Calculated properties

formula  symmetry  lab value  functional  result
EuF₅Y  C2/c, #15  -  HSE06  calculated least direct gap 3.66 eV
C₁₄H₂₂CoN₄O₁₂  P-1, #2  -  HSE06  calculated least direct gap 3.99 eV
NbO₆RbTe  Imma, #74  -  HSE06  calculated least direct gap 4.41 eV; calculated band gap with spin-orbit coupling 4.09 eV; calculated least direct gap with spin-orbit coupling 4.41 eV
F₆MgSn  R-3, #148  -  HSE06  calculated least direct gap 7.80 eV; calculated band gap with spin-orbit coupling 7.79 eV; calculated least direct gap with spin-orbit coupling 7.79 eV
Cl₈Cu₂KMo  P-1, #2  -  r2SCAN+U+rVV10  calculated least direct gap 0.23 eV
AlFO  Pnma, #62  -  HSE06  calculated least direct gap 7.75 eV; calculated band gap with spin-orbit coupling 7.46 eV
Cs₂S₆Sc₂U  C2/m, #12  -  HSE06  calculated least direct gap 2.57 eV
O₉P₂Te₂  Cc, #9  band gap 4.3 eV  GW (G₀W₀@r2SCAN)  calculated least direct gap 6.03 eV; quasiparticle weight at valence top 0.79; quasiparticle weight at conduction bottom 0.83; calculated band gap with spin-orbit coupling 5.89 eV; calculated least direct gap with spin-orbit coupling 5.91 eV